Ag2 Ba1 S2 Se2 Sn1 [C2], +2% biaxial strain in the (001) plane
functional: TM
energy relative to the unstrained structure: 2.641 meV/atom
mean in-plane stress σ∥ (positive = tensile): 0.911 GPa

hcp Cd
functional: DFT-LDA
average volume per atom: 20.0 Å^3/atom
experiment: volume = 21.59 Å³/atom (diffraction)